Computed values

Calculations on a two-dimensional crystal of Ga6Te5S with HSE06@PBE (remark: doubtful) yield an E_vac − E_CBM of 3.67 eV.
With PBE0@PBE, we obtain for monoclinic GeP in C2/m, #12 a theoretical energy gap of 1.57 eV. In experiments on it, the band gap is 0.9 eV.
With PBE+D3(BJ), we obtain for a sheet of LuLaTe6 in Amm2 (1 layer) an electronic density of states near the Fermi level (within about 0.2 eV) of 0.232 states/eV per atom.
With SevenNet-l3i5 (machine-learned potential), we obtain for Ga substituting for Zn in Cd3ZnTe4 in P-43m (1 in 4) an energy of substitution of 0.27 eV.
With DFT-PBE, we obtain for a neutral Ti vacancy in TiB in Pnma (32-atom cell, Ti-rich) a ΔEf of 5.02 eV.
Calculations on a (110)-oriented zinc-blende GaSb surface in F-43m, #216 (17.3-Å-thick slab) with DFT-r2SCAN (remark: doubtful: it includes the strain energy of another functional's geometry) yield a surface formation energy of 0.57 J/m^2.
Calculations on NbSeTe in P-6m2, #187 with PBE+D3(BJ) (remark: doubtful) yield an electronic density of states near the Fermi level (within about 0.4 eV) of 0.810 states/eV per atom.
Calculations on the (100) surface of orthorhombic MgGeN2 in Pna21 (13.7 Å film) with HSE06@PBE yield an ionization energy of 5.76 eV.
Calculations on Ti2FeS2Se2 in C2/m, #12 with MACE-MPA-0 (machine-learned potential) yield a softest optical mode frequency at q = 0 (negative if unstable) of 106.7 1/cm.
With DFT-PBEsol, we obtain for Nb2Al in P63/mmc, #194 an a-axis length of 4.634 Å, a c of 5.421 Å, a D_calc of 7.011 g/cm3, a ⟨dNN⟩ of 2.687 Å and a shortest nearest-neighbor distance of 2.675 Å. In the lab, Nb2Al (P42/mnm) shows a density of 6.87 g/cm³.
With DFT (LDA), we obtain for HgCdSeTe in R3m, #160 a theoretical electronic gap between occupied and empty levels of 0.000 eV.
Calculations on NbZr2CN2 in Imm2, #44 with DFT-PBEsol yield an electronic density of states near the Fermi level (within about 0.2 eV) of 0.329 states/eV per atom.
With DFT-PBE, we obtain for GaAlSc8N10 in P-1, #2 a D_calc of 4.462 g/cm3, a ⟨dNN⟩ of 2.198 Å, an a-axis length of 5.449 Å, a length of lattice vector b of 6.306 Å, a c of 7.087 Å and an average distance from Al to its 6 nearest neighbors of 2.160 Å.
Calculations on a neutral silicon vacancy defect in CSi2O6 in C2, #5 (36-atom supercell) with DFT-PBEsol yield a cell spin magnetic moment of 4 Bohr magnetons and a largest local magnetic moment (spin contribution) of 0.573 Bohr magnetons.
Calculations on a (010)-oriented NbLaBa2O6 surface in C2/m, #12 (12.1-Å-thick slab) with DFT-PBEsol yield a ⟨dNN⟩ of 2.151 Å, a height difference between the highest and lowest nuclei in the film of 11.30 Å and a shortest nearest-neighbor distance of 1.837 Å.
Calculations on Fe substituting for Ni in MnP-type NiSi in Pnma (6.25% Fe) with vdW-DF-C09 yield an electronic density of states near the Fermi level (within about 0.4 eV) of 0.302 states/eV per atom.
With DFT-PBEsol, we obtain for a (001)-oriented Ti3Zr2N5 surface in C2/m, #12 (14.6-Å-thick slab) a surface formation energy of 2.15 J/m^2.
With DFT-PBE, we obtain for a niobium atom occupying a hafnium lattice site in HfN in F-43m, #216 (site fraction 1/16) an electronic density of states near the Fermi level (within about 0.4 eV) of 0.351 states/eV per atom.
Calculations on Ga2Cd2ZnGeO8 in Cm, #8 with DFT-PBE yield a D_calc of 6.122 g/cm3, a ⟨dNN⟩ of 1.982 Å, an a-axis length of 17.79 Å, a length of lattice vector b of 3.281 Å, a c of 5.896 Å and a cell angle beta (conventional cell) of 96.56 deg.
Calculations on neutral antisite nickel on the silicon sublattice in NiCoSi4 in P4/mmm, #123 (24-atom supercell) with RPBE yield an electronic density of states near the Fermi level (within about 0.4 eV) of 0.362 states/eV per atom.
Calculations on a (001) slab of InTe (approximately 9 Å thick, with Ga on the outermost In sites) with DFT-r2SCAN (remark: doubtful) yield a workfunction of 4.53 eV.
With DFT-PBEsol, we obtain for a (001)-oriented fcc Co surface (5.2-Å-thick slab) a workfunction of 4.88 eV. Measurements on Co (fcc, Fm-3m) find a work function of 5 eV.
With PBEsol+D3(BJ)+SOC, we obtain for a two-dimensional crystal of BiSbSeTe2 in R3m, #160 (number of layers: 1) (remark: doubtful: it includes the strain energy of another functional's geometry) a ΔHf of -0.06 eV atom⁻¹.
With CHGNet 0.3.0 (machine-learned potential), we obtain for the (110) surface of zinc-blende GaP in F-43m (5.8 Å film) a surface formation energy of 0.46 J/m^2. As measured, the (110) surface of GaP (F-43m) has a surface energy of 1.9 J/m² (zinc-blende, (110) face).